## Co₂Pd (P3̄m1)
LDA results
cell volume per atom: 11.7 A^3/atom

## L12 Fe₃Pd
MACE-MPA-0 (machine-learned potential) results
cell volume per atom: 13.0 A^3/atom
observed: volume = 13.91 Å³/atom (diffraction)

## BaLa₂O₆Zr (P2₁/c)
PBEsol results
cell volume per atom: 16.8 A^3/atom

## GeSnSi4N8 (Pm)
PET-OMat-S (machine-learned potential) results
cell volume per atom: 11.9 A^3/atom

## Al (Fm-3m)
PBEsol results
cell volume per atom: 16.2 A^3/atom
observed: volume = 16.41 Å³/atom (diffraction)

## Ge₄SSeTe₂ (Pm)
rev-vdW-DF2 results
cell volume per atom: 25.5 A^3/atom

## SnSiGe2O8 (Pmmm)
rigid-ion Morse (force field) results
cell volume per atom: 9.8 A^3/atom

## Al₁₀GaInN₁₂ (C2/m)
PBEsol results
cell volume per atom: 8.8 A^3/atom